ThRu₂Ge₂ (I4/mmm), +0.8% uniaxial strain along [110] / PET-OMat-S (machine-learned potential) / lowest optical phonon at the zone centre (negative if imaginary): 79.88 cm⁻¹
Pb2TiHfO6 (Pmm2) / LDA (remark: doubtful) / mean electron mass: 0.98 m_e
CdHgSe₂ (P4̄m2) / PET-OMat-S (machine-learned potential) (remark: without LO-TO splitting) / top optical phonon: 165 cm-1
InGaSe₂ (P6₃mc), -1.5% biaxial strain in the (0001) plane, other dimensions held / rev-vdW-DF2 / computed band gap: 0.53 eV
CdZnSe2 (P3m1), +3% shear strain between [1-100] and [0001] / PBE / computed band gap: 0.76 eV; vs measured: unstrained CdZnSe2 (alloy, F-43m): band gap 2.1 eV (experimental value quoted from Adachi's 2009 compilation)
ZrTiO₄ (I4̄m2), +2.4% uniaxial strain along [110] / PBEsol / volume: 12.8 Å³/atom
PbZrS₃ (P4mm) / MACE-MPA-0 (machine-learned potential) (remark: without LO-TO splitting) / top optical phonon: 397 cm-1
Sr₂PbHfO₆ (Fm3̄m) / LDA (remark: doubtful) / hole mass (harmonic mean over directions): 1.194 m_e
CsTe₂O₆ (R3̄m) / PET-MAD-S 1.6 (machine-learned potential) (remark: doubtful) / volume: 15.9 Å³/atom; vs measured: volume 15.55 Å³/atom (298 K, diffraction)
Ga₂AlBN₄ (Cm), at 3 GPa / vdW-DF-cx / computed band gap: 1.98 eV
beta-PtO₂ (Pnnm), -1.2% biaxial strain in the (001) plane / PBE / lowest optical phonon at the zone centre (negative if imaginary): 173.0 cm⁻¹
LuYSc₂O₆ (P4/mmm) / PBE (remark: doubtful: it includes the strain energy of another functional's geometry) / energy of formation: -2.98 eV/atom
TiSn2S3Se3, sheet / SCAN (remark: doubtful) / electron affinity: 6.05 eV
Ti3Co3SiGe2 (P-6) / MACE-MPA-0 (machine-learned potential) / volume: 13.5 Å³/atom
InGaAl₂Sb₄ (P4̄m2) / PBE / density: 4.770 g/cm³ / mean distance to the nearest neighbour: 2.720 Å / lattice constant a: 4.471 Å / lattice constant c: 12.63 Å / mean distance from the Sb site to its 4 nearest neighbours: 2.738 Å
Sc₅AlN₆ (C2/m) / SevenNet-0 (machine-learned potential) / lowest optical phonon at the zone centre (negative if imaginary): -93.48 cm⁻¹
Cd₃ZnTe₄ (Cm), +3% biaxial strain in the (001) plane, other dimensions held / LDA / hole mass (harmonic mean over directions): 0.154 m_e / energy relative to the unstrained cell: 17.23 meV/atom / mean in-plane stress, positive in tension: 2.677 GPa
diamond (C), -2% uniaxial strain along [001] / LCBOP (force field) / lowest optical phonon at the zone centre (negative if imaginary): 987.2 cm⁻¹
NiNaF3 (Pm-3m), on the lattice of NiHgF3 / PBEsol (remark: doubtful) / bulk modulus: 62 GPa
TiRu₃Al₆ (Amm2), +2% biaxial strain in the (010) plane, other dimensions held / r2SCAN / mean distance to the nearest neighbour: 2.586 Å / shortest distance from Ti to its first shell of neighbours: 2.678 Å / longest distance from Ti to its first shell of neighbours: 3.196 Å
In₂PAs (R3̄m) / MACE-MPA-0 (machine-learned potential) / energy of formation: -0.02 eV/atom
GeSi₂N₄ (Pm), -1% uniaxial strain along [001] / AM05 / computed band gap: 3.43 eV
InAlO₃ (R3̄c) / MACE-MPA-0 (machine-learned potential) / elastic constant C44: 77.75 GPa / Poisson's ratio (Hill average): 0.370 / longitudinal speed of sound in a polycrystal: 6.278 km/s / transverse speed of sound in a polycrystal: 2.848 km/s / elastic Debye temperature: 439.9 K
PbBr2, sheet, +4.8% biaxial strain in its plane / MS2 / energy relative to the unstrained cell: 14.79 meV/atom / mean in-plane stress, positive in tension: 0.853 N/m